First-principles data

formula  space group  system  experiment  theory  remark  result
PtZn7  Fm-3m  -  -  PBEsol  -  formation enthalpy -0.16 eV/atom
ScGeIO6  P312  -  -  PBEsol  doubtful: the cell's symmetry or starting geometry may have kept it from a lower structure  volume 12.9 A^3/atom
Li2TiN2  P-3m1  -  -  HSE06  -  computed lowest direct band-gap energy E_dir 2.610 eV
Ge2S2SeTe  Pm  +1.5% biaxial strain in the (100) plane  -  r²SCAN+D3(BJ)  -  cell length a 6.233 Å; cell parameter along the b axis 3.461 Å; c-axis length 6.477 Å; crystal density 4.943 g/cm3; avg. NN distance rNN 2.465 Å; shortest bond length from Ge to its first coordination sphere 2.367 Å
lithium niobate-type magnesium titanate  -  +2% (0001) biaxial strain  MgTiO3 (LiNbO3-type, R3c): a = 5.077, c = 13.716 Å (quenched from 21 GPa and 1600 °C, measured at ambient pressure, powder X-ray diffraction); unstrained MgTiO3 (R-3): density 3.85 g/cm³  HSE06  -  cell length a 5.161 Å; c-axis length 13.53 Å; crystal density 3.837 g/cm3; avg. NN distance rNN 1.897 Å; shortest bond length from O to its first coordination sphere 1.851 Å; longest O bond length in the first coordination shell 2.162 Å
Pb5SnS5Se  Pm  -  -  PET-MAD-S 1.6 (machine-learned potential)  -  shear modulus (VRH average) 18.71 GPa; Young's modulus (Voigt–Reuss–Hill average) 48.37 GPa; ν_VRH 0.293; isotropic aggregate VP 3.000 km s⁻¹; polycrystalline shear wave velocity 1.623 km s⁻¹; Debye temperature from elastic constants 179.4 K
TiW2NiSi4  Pm  -  -  PBEsol  -  volume 13.5 A^3/atom
Fe2CoNi3  P2/m  -  -  r2SCAN  -  DOS within ~0.2 eV of EF 0.555 states/eV per atom; spin polarisation near the Fermi level -51.80 %; maximum site-projected spin moment 3.020 μB
SnS2  R-3m  +0.5% biaxial strain in the (10-10) plane  -  rev-vdW-DF2  -  strain-induced change in total energy 0.205 meV per atom; mean biaxial stress (tension positive) 0.386 GPa
Mg2Ag3PdAl4  P1  -  -  SCAN  -  DOS within ~0.2 eV of EF 0.272 states/eV per atom
β-lithium orthotantalate  C2/c  under uniaxial strain of -3% in the [100] direction  unstrained Li3TaO4 (C2/c): smallest direct gap 4.85 eV (diffuse reflectance)  HSE06  -  computed lowest direct band-gap energy E_dir 6.306 eV; strain-induced change in total energy 2.630 meV per atom; uniaxial stress (+ tensile, − compressive) -2.766 GPa
Ge2Sn2STe3  P4mm  -  -  r2SCAN  doubtful: the gap is so narrow that the bands may be inverted  CBM effective mass 0.21 mₑ